Computed values

Tl3TaSe4 (thallium tantalum selenide) in I-43m, same cell size and shape as Tl3TaS4 by DFT-HSE06 → calculated smallest direct gap 2.730 eV
2H-YCuO2 in P63/mmc, +1% biaxial strain in the (0001) plane by GW (G₀W₀@r2SCAN) → calculated smallest direct gap 3.734 eV
Ag2CdSiSe3Te in Cm, (100) biaxial strain, ε∥ = +3%, ε⊥ = 0 by DFT-HSE06 → calculated smallest direct gap 1.177 eV, energy relative to the unstrained cell 15.06 meV/atom, mean in-plane stress, positive in tension 2.759 GPa
Mg2Pb3S5 in R-3m, under uniaxial strain of -1% in the [1-100] direction by PBEsol0 → calculated smallest direct gap 1.816 eV, energy relative to the unstrained cell 0.521 meV/atom, uniaxial stress, positive in tension -0.750 GPa
GaAl3P3Sb in Pmm2 by r2SCAN+D4 → calculated smallest direct gap 1.170 eV
scheelite strontium tungsten oxide in I41/a by DFT-HSE06 → calculated smallest direct gap 6.073 eV
Ca4N2ClI in P-6m2, under 8 GPa by DFT-PBEsol → calculated smallest direct gap 2.192 eV
Y6WO12 in R-3, -1.2% uniaxial strain along [0001] by DFT-HSE06 → calculated smallest direct gap 4.762 eV, energy relative to the unstrained cell 1.385 meV/atom, uniaxial stress, positive in tension -2.782 GPa
NaC2N2Br in C2/m by M08-HX → calculated smallest direct gap 8.777 eV
Al2BNP2 in Cm by rev-vdW-DF2 → calculated smallest direct gap 0.441 eV
AgZn2InO4 in I-42m, under uniaxial strain of -3% in the [110] direction by DFT-r2SCAN (remark: doubtful: the gap is so narrow that the bands may be crossed or inverted) → calculated smallest direct gap 0.037 eV
Ba3SnTi2O9 in P-3m1 by DFT-PBEsol → calculated smallest direct gap 2.651 eV
CuGaSTe in I212121, same cell size and shape as CuAlSTe by DFT (LDA) → calculated smallest direct gap 0.318 eV
CdHg2Zn2Se5 in R3m, same cell size and shape as CdHg2Zn2S5 by DFT-HSE06 → calculated smallest direct gap 0.958 eV
ZnAlNO in Pmc21 by revPBE0 → calculated smallest direct gap 4.621 eV
monoclinic AlNbO4 in C2/m by DFT-HSE06 → calculated smallest direct gap 5.362 eV
Ba2SeH2 in I4/mmm, -0.5% (100) biaxial strain by HISS → calculated smallest direct gap 3.284 eV, energy relative to the unstrained cell 0.336 meV/atom, mean in-plane stress, positive in tension -0.450 GPa
BiInO3 (bismuth indate) in Pna21, (010) biaxial strain, ε∥ = +1.5%, ε⊥ = 0 by rev-vdW-DF2 → calculated smallest direct gap 3.049 eV
K2HfTeO6 in Fm-3m by DFT-PBEsol → calculated smallest direct gap 2.405 eV
SnGe2Si2 in Cm by DFT-HSE06 → calculated smallest direct gap 0.799 eV, hole mass (harmonic mean over directions) 0.134 m_e
In2Si2O7 (indium pyrosilicate) in C2/m, under uniaxial strain of -0.8% in the [010] direction by DFT-HSE06 → calculated smallest direct gap 4.828 eV
ScWN3 in R3c by SCAN → calculated smallest direct gap 1.864 eV
Tl2Ga2S3Se in Cm by HSE12s → calculated smallest direct gap 2.381 eV
Sr2CaPbTe4 in P2/m, under uniaxial strain of +0.5% in the [001] direction by DFT-HSE06 → calculated smallest direct gap 2.818 eV, energy relative to the unstrained cell 0.131 meV/atom, uniaxial stress, positive in tension 0.238 GPa
CsKNa2Te2 in P4mm, +1.2% (110) biaxial strain by DFT-HSE06 → calculated smallest direct gap 2.656 eV, energy relative to the unstrained cell 1.023 meV/atom, mean in-plane stress, positive in tension 0.347 GPa
LaAlSeS in Pm, +1.6% (001) biaxial strain by TASK → calculated smallest direct gap 1.567 eV
wurtzite cadmium(II) telluride in P63mc, (11-20) biaxial strain, ε∥ = +3%, ε⊥ = 0 by DFT-HSE06 → calculated smallest direct gap 1.246 eV, energy relative to the unstrained cell 16.74 meV/atom, mean in-plane stress, positive in tension 2.373 GPa [measured: CdTe (P63mc): band gap 1.47 eV (film, UV-Vis absorption)]
MgZn4S4Se in Imm2 by DFT-HSE06 → calculated smallest direct gap 3.159 eV
BeSe (beryllium selenide) in P4/nmm by HISS → calculated smallest direct gap 3.941 eV [measured: BeSe (zincblende, F-43m): smallest direct gap 5.5 eV (direct gap at zone centre)]
Ba2HfS4 in I4/mmm by DFT-HSE06 → calculated smallest direct gap 1.780 eV
Ba2HgO2Cl2 in C2/m, same cell size and shape as Sr2HgO2Cl2 by DFT-PBEsol → calculated smallest direct gap 3.875 eV
InAl3AsSb3 in Cm, under 2 GPa by DFT-r2SCAN → calculated smallest direct gap 0.843 eV